Computed values

According to r²SCAN+rVV10, HfSeTe (P3m1) (under uniaxial strain of +3.6% in the [112̄0] direction, other dimensions fixed) has a calculated energy gap of 0.00 eV.
At the M11 level, Ga6Se5S (P3m1) shows a calculated energy gap of 6.07 eV.
At the r2SCAN meta-GGA level, LaMn₂Al₂C (P4/mmm) shows a calculated energy gap of 0.00 eV.
According to MS2, SnH₄ (tin(IV) hydride) (C2/c) (at 8 GPa) has a calculated energy gap of 3.22 eV.
At the r²SCAN+SOC level, 9R-barium ruthenium trioxide (R3̄m) (uniaxially strained by +0.8% along [0001]) shows a calculated energy gap of 0.00 eV.
At the HSE06 hybrid DFT level, chalcopyrite CuTlSe₂ shows a calculated energy gap of 0.00 eV.
At the HSEsol level, TiVW2 (F-43m) shows a calculated energy gap of 0.00 eV.
At the DFT (PBEsol) level, CsMgP (P4/nmm) shows a calculated energy gap of 1.27 eV.
According to DFT-LDA, Cr₈Al₃B (P422) has a calculated energy gap of 0.00 eV.
At the B3PW91 level, Al₃BN₃P (P3m1) shows a calculated energy gap of 2.94 eV.
According to r²SCAN+D3(BJ), ordered Hf₀.₂Ti₀.₈S₀.₆Se₁.₄ (P3m1) has a calculated energy gap of 0.00 eV.
At the LAK level, β-zirconium monosilicide (biaxially strained by +2% in the (010) plane) shows a calculated energy gap of 0.00 eV. In experiments on unstrained ZrSi (phase not stated), the band gap is 0 eV (metallic, no gap).
At the HSE06 hybrid DFT level, HfMoGe₂ (Imm2) shows a calculated energy gap of 0.00 eV.
At the HSE06 hybrid DFT level, NbCo2Cu (P4/mmm) (on the lattice of NbRh2Cu) shows a calculated energy gap of 0.00 eV.
At the HSE06 hybrid DFT level, In₄BNP₄ (Cm) shows a calculated energy gap of 0.63 eV.
At the HSE06 hybrid DFT level, LuBi₂O₄Cl (P4/mmm) (with the lattice vectors of SmBi₂O₄Cl) shows a calculated energy gap of 2.42 eV.
At the HSE06 hybrid DFT level, BeH2 (I-42d) (-3.6% uniaxial strain along [100]) shows a calculated energy gap of 5.81 eV.
At the DFT (PBEsol) level, Ta₃Ru (Pm3̄n) (with the lattice vectors of Mo₃Ru) shows a calculated energy gap of 0.00 eV.
According to r²SCAN+rVV10+SOC, Hg4CdS5 (R3m) (remark: doubtful: the gap is so narrow that the bands may be crossed or inverted) has a calculated energy gap of 0.02 eV.
At the mBJ level, NaAlI₄ (sodium aluminum iodide) (I4̄) shows a calculated energy gap of 4.71 eV.
According to RS-DDH, AgAlTe₂ (silver aluminum ditelluride) (I4̄2d) has a calculated energy gap of 1.91 eV. Experiment gives AgAlTe2 (I-42d) a band gap of 2.27 eV.
According to HISS, ordered Mg₀.₂₅Cd₀.₂₅Hg₀.₅S (I4̄2m) has a calculated energy gap of 2.17 eV.
At the B3LYP level, MgCd₂Zn₃Se₆ (P3m1) (with the lattice vectors of MgCd₂Zn₃S₆) shows a calculated energy gap of 2.39 eV.
At the HSE06 hybrid DFT level, NaCl-type scandium monosulphide (uniaxially strained by +2.4% along [110]) shows a calculated energy gap of 0.00 eV. In experiments on unstrained ScS (Fm-3m), the band gap is 0 eV (a metal, no gap).
At the DD-r²SCANH level, ordered Cd₀.₇₅Zn₀.₂₅S₀.₇₅Te₀.₂₅ (Pm) (biaxially strained by +1% in the (010) plane) shows a calculated energy gap of 2.05 eV.
At the DD-PBE0 level, ScIn2AlN4 (R-3m) (+1.2% biaxial strain in the (0001) plane) shows a calculated energy gap of 2.59 eV.
According to r2SCAN meta-GGA, Nb11Fe (Immm) has a calculated energy gap of 0.00 eV.
At the QSGW level, HfRuIrAl (F4̄3m) shows a calculated energy gap of 0.36 eV.
According to HSEsol+SOC, ordered In₀.₁₂₅Ga₀.₈₇₅Se₀.₇₅S₀.₂₅ (P3m1) has a calculated energy gap of 1.66 eV.
According to HSE06 hybrid DFT, ordered Sc₀.₂₅In₀.₂₅Al₀.₅N (P4̄m2) has a calculated energy gap of 3.09 eV.
According to r2SCAN meta-GGA, Zr₈LiPdAg₂ (I4/mmm) (applied [100]–[001] shear of +4.5%) has a calculated energy gap of 0.00 eV.
At the r2SCAN meta-GGA level, ordered Sn₀.₃Si₀.₇ (I4̄m2) (at 0.5 GPa) shows a calculated energy gap of 0.00 eV.